DFT results

DFT (PBEsol) run on NbPt₂ (I4/mmm) finished: volume = 15.9 Å3/atom; vs experiment: NbPt2 (Immm): volume = 15.60 Å³/atom (diffraction)
DFT-LDA run on MnNi5 (P-6m2) finished: volume = 10.0 Å3/atom
mBEEF run on B3 beryllium monosulfide, +2% (110) biaxial strain finished: volume = 14.8 Å3/atom
DFT (PBEsol) run on Zr₂TiN (Immm) finished: VRH Poisson's ratio = 0.295, longitudinal acoustic velocity (polycrystalline average) = 6.276 km/s, transverse wave speed c_T in a polycrystalline solid = 3.383 km/s, Debye temperature from elastic constants = 442.1 K
LDA+U+SOC run on MgY3O (Pm-3m) finished: density of states within about 0.2 eV of the Fermi energy = 0.653 states/eV per atom
PBEsol+DMFT run on ZrMoSe₃Te (P3m1), under 2 GPa finished: maximum long-time d-shell magnetic moment in the paramagnetic phase = 0.028 μ_B, largest instantaneous d-electron local moment = 1.784 μ_B, quasiparticle mass renormalization = 1.002
MS0 run on Sc₃ZrSn₂ (P-4m2) finished: heat of formation = -0.62 eV/atom
DFT (PBEsol) run on InGa₄P₂As₃ (R3m), under 4 GPa finished: lowest zone-centre optic mode frequency (negative when imaginary) = 38.92 1/cm